{"formula": "Gd2NiRhB2N2", "sg": "P-4m2", "xc": "DFT-r2SCAN", "cell volume per atom [Å³ per atom]": 12}
{"formula": "Ni12PtGa3", "sg": "P4/mmm", "xc": "DFT-r2SCAN", "DOS at the Fermi level (SOC included) [per eV per atom]": 0.84}
{"formula": "Ba3MnNb2O9 (barium manganese niobate)", "sg": "P-3m1", "xc": "r2SCAN+U", "electron band mass [m_0]": 0.88}
{"formula": "Sr2NiCuGa2", "sg": "Ibam", "xc": "DFT-r2SCAN", "bare conduction-electron plasma energy E_p [eV]": 3.61, "minimum unscreened plasma energy over polarizations [eV]": 2.56, "lowest plasmon energy ħω_pl [eV]": 11.52, "plasmonic figure of merit −ε′/ε″ at 633 nm": 0.38, "percentage of solar radiation absorbed by an opaque slab [%]": 41, "visible transmittance T_vis at a film thickness of 10 nm [%]": 38}
{"formula": "Y3CoIn", "sg": "P-1", "xc": "DFT-r2SCAN", "density of states at the Fermi level [per eV per atom]": 0.61}
{"formula": "Na4CeNp3N8", "sg": "R-3m", "xc": "DFT-r2SCAN", "magnetic polarization J [T]": 0.24, "spin polarization P at the Fermi energy [%]": 100}
{"formula": "Cs2UBr5Cl", "sg": "I4mm", "xc": "r2SCAN+U shifted to the HSE06 gap", "absorption threshold for vertical transitions at α = 1 μm⁻¹ [eV]": 3.19, "computed blueshift of the absorption onset from the bandgap [eV]": 0.10, "absorption threshold for vertical transitions at α = 10 μm⁻¹ [eV]": 5.17, "α at 589 nm (direct transitions only) [per μm]": 0.00, "maximum theoretical PV efficiency for a 0.5-micrometer-thick absorber (direct absorption only) [%]": 0.8}
{"formula": "Ca3Hg", "sg": "Pnma", "xc": "DFT-r2SCAN", "remark": "metallic, and in good metals electrons carry most of the heat", "ratio of bulk to shear moduli (K/G)": 2.28, "v_l [km/s]": 3.22, "shear wave velocity [km/s]": 1.69, "mean sound velocity v_m [km/s]": 1.89, "Debye temperature θ_D [K]": 172, "glass limit of κ_lat [W m⁻¹ K⁻¹]": 0.34}
{"formula": "NaP2", "sg": "C2/m", "xc": "DFT-r2SCAN", "V_zz at the Na nucleus [×10²¹ V/m²]": -0.98, "EFG asymmetry parameter η at the Na site": 0.81, "magnitude of the Na quadrupole coupling constant [MHz]": 2.46, "maximum sodium nuclear quadrupole resonance (NQR) frequency [MHz]": 1.36}
{"formula": "CdZnSe2", "sg": "Pnma", "xc": "DFT-HSE06", "computed band gap [eV]": 1.6, "experiment": "CdZnSe2 (alloy, F-43m): band gap = 2.1 eV (experimental value quoted from Adachi's 2009 compilation)"}
{"formula": "CeAuIn", "sg": "P-62m", "xc": "DFT-r2SCAN", "ε″ (interband, 0.5 eV)": 32, "ε″ (interband, 0.75 eV)": 32, "ε″ (interband, 1 eV)": 40, "ε″ (interband, 1.25 eV)": 40, "ε″ (interband, 1.5 eV)": 29, "ε″ (interband, 2 eV)": 21}
{"formula": "Fr2TeBr4Cl2", "sg": "I4/mmm", "xc": "r2SCAN+rVV10", "occupied Cl 3p band center relative to the valence band maximum [eV]": -2.20}
{"formula": "EuGeBr4", "sg": "C2", "xc": "r2SCAN+rVV10", "spin splitting between the valence band edges [eV]": 2.62, "energy separation between the spin-up and spin-down conduction band minima [eV]": 0.01}
{"formula": "La2BeSb4", "sg": "P-4m2", "xc": "r2SCAN+rVV10", "bare conduction-electron plasma energy E_p [eV]": 4.35, "minimum unscreened plasma energy over polarizations [eV]": 1.63, "lowest plasmon energy ħω_pl [eV]": 14.46, "percentage of solar radiation absorbed by an opaque slab [%]": 50, "visible transmittance T_vis at a film thickness of 10 nm [%]": 35, "width of the hyperbolic region [eV]": 0.56}
{"formula": "W2OF8", "sg": "P2/c", "xc": "DFT-HSE06", "max. abs. magnetic moment per W atom (within atomic spheres) [μ_B]": 0.72}
{"formula": "CuTi4S8", "sg": "F-43m", "xc": "DFT-r2SCAN", "Cu 3d contribution to N(E_F) in states per eV per Cu atom": 0.067, "Ti 3d contribution to N(E_F) in states per eV per Ti atom": 1.16, "S 3p contribution to N(E_F) in states per eV per S atom": 0.094}
{"formula": "Ca2PtIn8", "sg": "P4/mmm", "xc": "DFT-r2SCAN", "C11 [GPa]": 96.7, "C12 [GPa]": 29.8, "C13 [GPa]": 37.7, "C33 [GPa]": 84.8, "C44 [GPa]": 28.1, "C66 [GPa]": 23.2}
{"formula": "MgRhPdSb", "sg": "F-43m", "xc": "DFT-r2SCAN", "ε″ (interband, 0.5 eV)": 46, "ε″ (interband, 0.75 eV)": 20, "ε″ (interband, 1 eV)": 11, "ε″ (interband, 1.25 eV)": 6.7, "ε″ (interband, 1.5 eV)": 6.6, "ε″ (interband, 2 eV)": 7.1}
{"formula": "YSc4Mg2", "sg": "Cmmm", "xc": "DFT-r2SCAN", "density of states at the Fermi level [per eV per atom]": 0.84}
{"formula": "GdCo2B2", "sg": "I4/mmm", "xc": "DFT-r2SCAN", "formation energy from the elements [eV atom⁻¹]": -0.5}
{"formula": "Y4NiPd3", "sg": "Pm", "xc": "DFT-r2SCAN", "mean Bader charge on yttrium atoms [e]": 1.60, "mean Bader charge on nickel atoms [e]": -1.44, "mean Bader charge on palladium atoms [e]": -1.66}
{"formula": "FeRhF6", "sg": "P-31c", "xc": "DFT-HSE06", "computed band gap [eV]": 3.2}
{"formula": "Li5CrI8", "sg": "Cmmm", "xc": "DFT-HSE06", "computed band gap [eV]": 2.0}
{"formula": "Ba2MnPd3Sb4", "sg": "P-4m2", "xc": "r2SCAN+rVV10", "DOS at the Fermi level (SOC included) [per eV per atom]": 0.38}
{"formula": "HgPu(SO4)2", "sg": "C2/m", "xc": "r2SCAN+rVV10", "cell volume per atom [Å³ per atom]": 17}
{"formula": "Rb2Sc2HfTe6", "sg": "C2/m", "xc": "DFT-HSE06", "computed lowest direct bandgap [eV]": 1.83, "computed SOC-corrected band gap [eV]": 0.82, "computed minimum vertical band gap in the presence of SOC [eV]": 1.41}
{"formula": "K3Er2SbTe6", "sg": "C2/m", "xc": "r2SCAN+rVV10 shifted to the HSE06 gap", "long-wavelength refractive index": 2.78, "high-frequency dielectric constant ε_∞": 7.74, "589 nm refractive index": 3.28, "double refraction at long wavelengths": 0.279, "birefringence (λ = 589 nm)": 0.560, "absorption threshold for vertical transitions at α = 1 μm⁻¹ [eV]": 2.61}
{"formula": "Ce2SbON", "sg": "I-4m2", "xc": "DFT-r2SCAN", "C11 [GPa]": 168, "C12 [GPa]": 63.0, "C13 [GPa]": 47.3, "C33 [GPa]": 108, "C44 [GPa]": 20.1, "C66 [GPa]": 73.7}
{"formula": "LiTl2USe4", "sg": "P2/m", "xc": "r2SCAN+rVV10", "electron band mass [m_0]": 4.60}
{"formula": "Y3CoPt", "sg": "P21/c", "xc": "DFT-r2SCAN", "first-neighbor distance r(Co–Pt) [angstrom]": 2.53, "first-neighbor distance r(Y–Co) [angstrom]": 2.65, "first-neighbor distance r(Y–Pt) [angstrom]": 2.88}
{"formula": "Ti8Si2C3N3", "sg": "P-3m1", "xc": "DFT-r2SCAN", "resistivity–mean free path product along the worst axis [×10⁻¹⁶ Ω m²]": 49.6}
{"formula": "TaMoMn4", "sg": "F-43m", "xc": "DFT-r2SCAN", "closest Mn–Mn contact distance [angstrom]": 2.46, "first-neighbor distance r(Mo–Mn) [angstrom]": 2.89, "first-neighbor distance r(Ta–Mn) [angstrom]": 2.89}